DFT results

PBEsol0 run on NaCu7O4 [C2/m] finished: theoretical minimum vertical band gap = 3.037 eV
HSE06+D3 run on 3R-WS2 [R3m], +4.5% shear strain between [1-100] and [11-20] finished: theoretical minimum vertical band gap = 2.410 eV, hole effective mass m_h* harmonically averaged over directions = 0.651 m_0, E(ε) − E(0) = 11.53 meV atom⁻¹, shear stress σ_s = 4.641 GPa; vs observed: WS2 (single layer, P63/mmc): hole mass = 0.39 m_e (monolayer, film, 300 K, parabolic fit of ARPES bands); unstrained WS2 (3R, R3m): smallest direct gap = 2.06 eV (77 K, A exciton transition energy, exciton binding not added)
r²SCAN+D3(BJ) run on Hf4TiS5Se5 [P3m1] finished: theoretical minimum vertical band gap = 0.203 eV
r2SCAN run on WTiIr2O8 [Cmm2], under biaxial strain of -0.5% in the (100) plane finished: theoretical minimum vertical band gap = 0.875 eV
RS-DDH run on C4H10N4O2 [P-1], pressurized to 4 GPa finished: theoretical minimum vertical band gap = 8.192 eV
DSH run on C2Cl6Zn [P21/c], at 2 GPa finished: theoretical minimum vertical band gap = 6.410 eV
GAM run on Bi3Se3O2 [I4/mmm] finished: theoretical minimum vertical band gap = 0.450 eV
HSE06 run on YInPb2O7 [Imma] finished: theoretical minimum vertical band gap = 1.558 eV, hole effective mass m_h* harmonically averaged over directions = 0.894 m_0